Crystal; Space group; expt.; Theory; Average volume per atom [Å^3/atom]
C16H12N2S4; P-1; -; r²SCAN+rVV10; 11
monoclinic VAgF5; C2/c, #15; -; r²SCAN+U; 15
hexagonal Cs3O; P63/mcm, #193; -; r²SCAN+rVV10; 61
rhombohedral Ca6SrBa12; R-3, #148; -; r2SCAN; 58
tetragonal In2Mg2Sr; P4/nmm, #129; -; r2SCAN; 28
rhombohedral Au4KRb2Cs; R-3m, #166; -; r2SCAN; 35
hexagonal SnLa3LiS7; P63, #173; -; r2SCAN; 24
TiMn2AlC2; P63/mmc; -; r2SCAN; 11
L12 Pt3In; Pm-3m; volume 15.86 Å³/atom (diffraction); r2SCAN; 16
monoclinic ZrHf2Na2S6; C2/m, #12; -; r2SCAN; 21
Ir5InAl4; P4/mmm; -; r2SCAN; 14
monoclinic Au2Th3Si4; C2/m, #12; -; r2SCAN; 22
monoclinic SrP5; P21, #4; -; r2SCAN; 23
TlInF6; P-31c; -; r2SCAN; 15
tetragonal In3RhZr12; P4/mmm, #123; -; r2SCAN; 22
hexagonal Y2SrSi6; P6/mmm, #191; -; r2SCAN; 20
orthorhombic C4H6MnO5; Pna21, #33; volume 9.87 Å³/atom (293 K, diffraction); r²SCAN+U+rVV10; 10
monoclinic C5H9NOS; P21/c, #14; volume 10.31 Å³/atom (213 K, diffraction); r²SCAN+rVV10; 10
monoclinic In3CeS6; P21/m, #11; -; r2SCAN; 22
Mn2ZrF8·6H2O; C2/c; -; r²SCAN+U+rVV10; 9
orthorhombic AlAc2N3; Cmce, #64; -; r2SCAN; 17
triclinic Ta2Tl4Se11; P-1, #2; volume 28.08 Å³/atom (diffraction); r²SCAN+rVV10; 28
triclinic AuAg2CsBr8; P-1, #2; -; r²SCAN+rVV10; 31
orthorhombic CrTl2O4; Pnma, #62; volume 17.92 Å³/atom (diffraction); r2SCAN; 18